RuTlF6 (R-3): calculated and measured properties

Lattice constant a. Calculations give 5.524 Å with r2SCAN. Measurements give 7.6 Å (powder XRD).

Lattice constant c. Calculations give 15.47 Å with r2SCAN. Measurements give 7.74 Å (powder XRD).